First-principles data

[GW (G₀W₀@r²SCAN)] Ba₃CaS₄ [Pm3̄m]: computed band gap = 3.79 eV
[EAM (force field)] MgPdAu₆ [I4/mmm]: elastic constant C44 = 45.21 GPa, Poisson's ratio (Hill average) = 0.409, longitudinal speed of sound in a polycrystal = 3.382 km/s, transverse speed of sound in a polycrystal = 1.326 km/s, elastic Debye temperature = 173.9 K
[EAM (force field)] Co₈NiAg [P3m1]: volume = 11.8 Å³ per atom
[vdW-DF-cx] Co₂FeAl₄ [I4mm]: density of states within about 0.2 eV of the Fermi level = 0.511 states/eV per atom, spin polarisation near the Fermi level = -11.08 %, largest spin moment on one atom = 2.069 μB
[LDA] Cs2Ba2PAs [P4mm] (remark: doubtful): hole mass (harmonic mean over directions) = 1.001 m_e
[r²SCAN+SOC] TiCr₂S₆ [C2/m], -1.5% uniaxial strain along [010]: net magnetic moment = 0.49 μB per atom
[Stillinger-Weber (force field)] CdHg₇S₅Se₃ [P3m1] (remark: without LO-TO splitting): highest zone-center phonon frequency = 361 cm⁻¹
[HSE06] SrMnSb₂ [P4/nmm]: largest spin moment on one atom = 4.446 μB [lab value: SrMnSb2 (orthorhombic Pnma): ordered moment = 3.8 μB (for Mn, neutron diffraction)]
[G0W0+BSE] indium niobate [P2/c], +1.5% uniaxial strain along [010] (remark: doubtful: the step to a band edge, which was taken from another method's bands, may not hold here): median energy of the optical transitions = 8.174 eV
[PBEsol] InAl₄N₂P₃ [R3m]: formation energy = -0.50 eV per atom
[SOGGA11] Ag₈Ge [I4/mmm]: computed band gap = 0.00 eV
[r2SCAN] Fe₂AgMg₃ [P4/mmm]: net magnetic moment = 0.86 μB per atom
[PBEsol] Na₄GaBr₅ [C2/m], on the lattice of Na4GaI5: computed smallest direct gap = 3.382 eV
[SevenNet-l3i5 (machine-learned potential)] Ti₃Cu₂In₃ [P6̄2m], +0.8% biaxial strain in the (0001) plane: volume = 17.9 Å³ per atom
[PET-MAD-S 1.6 (machine-learned potential)] Be₂Zn₂STe₃ [R3m], +3.38% shear strain between [11-20] and [0001]: energy relative to the unstrained cell = 2.526 meV/atom, shear stress = 1.019 GPa
[MS1] CN₂OSe₂ [P2₁2₁2₁] (remark: doubtful: it includes the strain energy of another functional's geometry): formation energy = 0.46 eV per atom
[r²SCAN+D3(BJ)] germanium tetraiodide [C2/c]: volume = 43.1 Å³ per atom [lab value: GeI4 (Pa-3): volume = 42.02 Å³/atom (diffraction)]
[HSE06] MnAl [Pm-3m]: density of states within about 0.2 eV of the Fermi level = 0.259 states/eV per atom, spin polarisation near the Fermi level = -49.81 %, largest spin moment on one atom = 3.834 μB [lab value: MnAl (τ, P4/mmm): ordered moment = 1.94 μB (for Mn)]
[r2SCAN] Mg₂HgZnTe₄ [P3m1]: median energy of the optical transitions = 4.756 eV
[rev-vdW-DF2] HgS [P63/mmc]: density of states within about 0.2 eV of the Fermi level = 0.275 states/eV per atom, mean Fermi velocity = 3.964 10⁵ m/s, energy relative to the P3221 structure = 200.6 meV/atom
[r2SCAN] BaSi₇P₁₀ [P1], -0.8% biaxial strain in the (001) plane: volume = 20.4 Å³ per atom
[BEEF-vdW] Cs₅KBi₂ [P6̄m2]: volume = 61.4 Å³ per atom
[HSE06] distrontium iridium tetroxide [P4/mmm], -3% biaxial strain in the (100) plane: largest spin moment on one atom = 1.742 μB [lab value: unstrained Sr2IrO4 (single-layer Ruddlesden-Popper, tetragonal, I41/acd): ordered moment = 0.29 μB (for Ir, neutron powder diffraction)]
[r2SCAN] Hf2TiCrN4 [Pmm2], +0.8% biaxial strain in the (100) plane: density of states within about 0.2 eV of the Fermi level = 0.359 states/eV per atom, spin polarisation near the Fermi level = -2.24 %, largest spin moment on one atom = 2.776 μB
[HISS] KRb₃Li₄Te₄ [Pmm2]: computed band gap = 3.43 eV
[PET-OMat-S (machine-learned potential)] YbPt₅ [P6/mmm]: lowest optical phonon at the zone centre (negative if imaginary) = -27.51 cm⁻¹
[r²SCAN+D3(BJ)] C₆H₄S₄ [P2₁/c], at 4.5 GPa: lattice constant a = 12.93 Å, lattice constant b = 3.574 Å, lattice constant c = 17.10 Å, density = 2.151 g/cm³, mean distance to the nearest neighbour = 1.302 Å, shortest distance from C to its first shell of neighbours = 1.076 Å
[MACE-MPA-0 (machine-learned potential)] Ti₂TaNi [P4/mmm] (remark: doubtful: it relaxed to a cell whose proportions differ from the given one's by over 8%): bulk modulus = 153 GPa
[r2SCAN] Ag₂Bi₂ZrO₄Se₂ [I4/mmm], +0.75% biaxial strain in the (001) plane: computed smallest direct gap = 1.327 eV
[PBEsol] Cs₄Au₂AsP [Amm2], -1.6% uniaxial strain along [100]: computed band gap = 0.70 eV
[r²SCAN+D3(BJ)] iodine [I4/mmm], at 4 GPa: lattice constant a = 3.139 Å, lattice constant c = 6.702 Å, density = 6.383 g/cm³, mean distance to the nearest neighbour = 3.139 Å, shortest distance from I to its first shell of neighbours = 3.139 Å, longest distance from I to its first shell of neighbours = 3.139 Å [lab value: I (Cmce) at ambient pressure: density = 4.95 g/cm³ (printed as specific gravity)]
[SevenNet-0 (machine-learned potential)] K₂BaPtO₄ [I4̄m2]: elastic constant C44 = 11.23 GPa, Poisson's ratio (Hill average) = 0.328, longitudinal speed of sound in a polycrystal = 3.983 km/s, transverse speed of sound in a polycrystal = 2.014 km/s, elastic Debye temperature = 253.1 K